silver gold bromide AgAuBr<sub>2</sub> (P3m1, No. 156), external pressure of 1 GPa by PBE+D3(BJ) -> unit cell dimension a 4.159 angstrom, c lattice constant 13.54 angstrom, ρ 7.604 g/cm³, average nearest-neighbor distance 2.741 angstrom, shortest Au–neighbor distance in the first coordination shell 2.787 angstrom, maximum distance from Au to its first-shell neighbors 2.846 angstrom
C15 Be<sub>2</sub>Ta, external pressure of 3 GPa by r²SCAN -> unit cell dimension a 6.472 angstrom, ρ 9.752 g/cm³, average nearest-neighbor distance 2.420 angstrom, shortest Be–neighbor distance in the first coordination shell 2.288 angstrom, maximum distance from Be to its first-shell neighbors 2.288 angstrom, relative volume variation -1.664 % [experimental value: Be2Ta (Fd-3m) at ambient pressure: density = 9.577 g/cm³ (X-ray density); Be2Ta (MgCu2 type, Fd-3m) at ambient pressure: a = 6.51 Å]
Ga<sub>3</sub>Al<sub>2</sub>As<sub>4</sub>Sb (R3m, No. 160), biaxially strained by -1.6% in the (0001) plane by PBEsol -> unit cell dimension a 4.013 angstrom, c lattice constant 50.44 angstrom, ρ 4.847 g/cm³, average nearest-neighbor distance 2.465 angstrom, shortest Ga–neighbor distance in the first coordination shell 2.452 angstrom, maximum distance from Ga to its first-shell neighbors 2.632 angstrom
In<sub>3</sub>GaSe<sub>3</sub>S (P3m1, No. 156), external pressure of 1 GPa by r2SCAN+D3(BJ) -> unit cell dimension a 3.885 angstrom, c lattice constant 16.31 angstrom, ρ 5.319 g/cm³, average nearest-neighbor distance 2.557 angstrom, shortest Ga–neighbor distance in the first coordination shell 2.496 angstrom, maximum distance from Ga to its first-shell neighbors 2.600 angstrom
TbIrCoP2 (P3221) by PBE -> unit cell dimension a 6.396 angstrom, c lattice constant 6.985 angstrom
Co<sub>4</sub>GeSi<sub>3</sub> (R3, No. 146) by LDA -> unit cell dimension a 6.216 angstrom, c lattice constant 7.659 angstrom, ρ 7.631 g/cm³, average nearest-neighbor distance 2.298 angstrom, shortest Co–neighbor distance in the first coordination shell 2.288 angstrom, maximum distance from Co to its first-shell neighbors 2.740 angstrom
cesium magnesium vanadium oxide CsMg<sub>2</sub>V<sub>3</sub>O<sub>10</sub> (P4/mmm, No. 123) by PBE+U -> unit cell dimension a 3.743 angstrom, c lattice constant 14.65 angstrom
InGaN2 (P3m1), +1.5% biaxial strain in the (0001) plane by LDA -> unit cell dimension a 3.374 angstrom, c lattice constant 5.410 angstrom, ρ 6.618 g/cm³, average nearest-neighbor distance 1.987 angstrom, shortest In–neighbor distance in the first coordination shell 2.097 angstrom, maximum distance from In to its first-shell neighbors 2.158 angstrom
titanium niobium tungsten carbide TiNb<sub>5</sub>W<sub>2</sub>C<sub>4</sub> (Pm, No. 6), [001] axis strained uniaxially by -0.8% by PBEsol -> unit cell dimension a 4.857 angstrom, unit-cell edge length b 3.064 angstrom, c lattice constant 10.60 angstrom, ρ 9.775 g/cm³, average nearest-neighbor distance 2.136 angstrom, shortest Nb–neighbor distance in the first coordination shell 2.154 angstrom
Ga<sub>3</sub>AlN<sub>2</sub>P<sub>2</sub> (Cmm2, No. 35), biaxially strained by +3.6% in the (001) plane by PBEsol -> unit cell dimension a 7.264 angstrom, unit-cell edge length b 7.291 angstrom, c lattice constant 4.742 angstrom, ρ 4.313 g/cm³, average nearest-neighbor distance 2.096 angstrom, shortest N–neighbor distance in the first coordination shell 1.976 angstrom
cadmium zinc oxide CdZnO<sub>2</sub> (P3m1, No. 156), biaxially strained by +0.5% in the (0001) plane by PBE -> unit cell dimension a 3.460 angstrom, c lattice constant 5.676 angstrom, ρ 5.920 g/cm³, average nearest-neighbor distance 2.053 angstrom, shortest O–neighbor distance in the first coordination shell 1.971 angstrom, maximum distance from O to its first-shell neighbors 2.237 angstrom
VCuBr2F (P2/m) by r²SCAN -> unit cell dimension a 4.023 angstrom, unit-cell edge length b 3.647 angstrom, c lattice constant 7.161 angstrom, ρ 4.762 g/cm³, average nearest-neighbor distance 2.333 angstrom, β angle of the conventional unit cell 103.2 °
Pb2CaTa3O9 (P4/mmm) by PBEsol -> unit cell dimension a 4.023 angstrom, c lattice constant 12.08 angstrom, ρ 9.698 g/cm³, average nearest-neighbor distance 2.162 angstrom, shortest O–neighbor distance in the first coordination shell 1.972 angstrom, maximum distance from O to its first-shell neighbors 2.043 angstrom
BiFeAl2O6 (R3) by PBEsol (remark: not the ground state) -> unit cell dimension a 5.169 angstrom, c lattice constant 13.30 angstrom, ρ 6.715 g/cm³, average nearest-neighbor distance 1.950 angstrom
InGa5N4As2 (Cm) by PBEsol -> unit cell dimension a 13.00 angstrom, unit-cell edge length b 3.497 angstrom, c lattice constant 8.351 angstrom, ρ 6.084 g/cm³, average nearest-neighbor distance 2.054 angstrom, β angle of the conventional unit cell 105.8 °
tantalum niobium molybdenum selenide TaNbMo<sub>2</sub>Se<sub>8</sub>, 2D form, +0.75% in-plane uniaxial strain perpendicular to the shortest lattice vector by PBE -> unit cell dimension a 6.798 angstrom, unit-cell edge length b 11.90 angstrom, average nearest-neighbor distance 2.568 angstrom, z<sub>max</sub> − z<sub>min</sub> of the atomic positions 3.354 angstrom, shortest Se–neighbor distance in the first coordination shell 2.560 angstrom, maximum distance from Se to its first-shell neighbors 2.613 angstrom
pyrite-type PdSe<sub>2</sub>, [111] axis strained uniaxially by -1% by PBEsol -> unit cell dimension a 6.148 angstrom, ρ 7.558 g/cm³, average nearest-neighbor distance 2.491 angstrom, shortest Pd–neighbor distance in the first coordination shell 2.561 angstrom, maximum distance from Pd to its first-shell neighbors 2.578 angstrom, average strain perpendicular to the loading direction 0.369 % [experimental value: unstrained PdSe2 (distorted pyrite-type orthorhombic, Pbca): density = 6.77 g/cm³]
zirconium titanium germanide ZrTiGe<sub>2</sub> (Pmmn, No. 59) by PBEsol -> unit cell dimension a 3.786 angstrom, unit-cell edge length b 7.463 angstrom, c lattice constant 4.872 angstrom, ρ 6.860 g/cm³, average nearest-neighbor distance 2.645 angstrom
h-BN, [1-100] axis strained uniaxially by +1.5% by rVV10 -> unit cell dimension a 2.546 angstrom, c lattice constant 6.662 angstrom, ρ 2.225 g/cm³, average nearest-neighbor distance 1.459 angstrom, shortest B–neighbor distance in the first coordination shell 1.459 angstrom, maximum distance from B to its first-shell neighbors 1.472 angstrom [experimental value: unstrained BN (P63/mmc): a = 2.504, c = 6.66 Å; unstrained BN (hexagonal, P63/mmc): density = 2.26 g/cm³ (polycrystal, pyrolytic BN, zero porosity)]
SnGeO<sub>2</sub> (P4/nmm, No. 129), biaxially strained by +0.75% in the (001) plane by rVV10 -> unit cell dimension a 3.805 angstrom, c lattice constant 9.380 angstrom, ρ 5.462 g/cm³, average nearest-neighbor distance 2.195 angstrom, shortest Sn–neighbor distance in the first coordination shell 2.248 angstrom, maximum distance from Sn to its first-shell neighbors 2.248 angstrom
AlSb (R-3m), at 2 GPa by r²SCAN (remark: doubtful: the k-mesh, or the interpolation on it, may be too coarse) -> unit cell dimension a 3.220 angstrom, c lattice constant 14.61 angstrom, average nearest-neighbor distance 3.064 angstrom, shortest Sb–neighbor distance in the first coordination shell 3.064 angstrom, maximum distance from Sb to its first-shell neighbors 3.220 angstrom
TlSe-type TlInTe<sub>2</sub>, biaxially strained by +2% in the (110) plane by LDA -> unit cell dimension a 8.301 angstrom, c lattice constant 7.178 angstrom, ρ 7.718 g/cm³, average nearest-neighbor distance 2.982 angstrom, shortest Te–neighbor distance in the first coordination shell 2.809 angstrom, maximum distance from Te to its first-shell neighbors 2.818 angstrom [experimental value: unstrained TlInTe2 (I4/mcm): a = 8.494 Å]
Sb<sub>3</sub>InSe<sub>2</sub>Te<sub>4</sub>, 2D form by PBE -> unit cell dimension a 4.219 angstrom, unit-cell edge length b 7.349 angstrom, average nearest-neighbor distance 2.919 angstrom, z<sub>max</sub> − z<sub>min</sub> of the atomic positions 7.023 angstrom, shortest Sb–neighbor distance in the first coordination shell 2.893 angstrom, maximum distance from Sb to its first-shell neighbors 3.200 angstrom
magnesium mercury zinc telluride MgHg<sub>3</sub>ZnTe<sub>5</sub> (Imm2, No. 44), biaxially strained by +0.75% in the (100) plane by PBEsol -> unit cell dimension a 4.513 angstrom, unit-cell edge length b 4.578 angstrom, c lattice constant 32.16 angstrom, ρ 6.645 g/cm³, average nearest-neighbor distance 2.765 angstrom, shortest Zn–neighbor distance in the first coordination shell 2.668 angstrom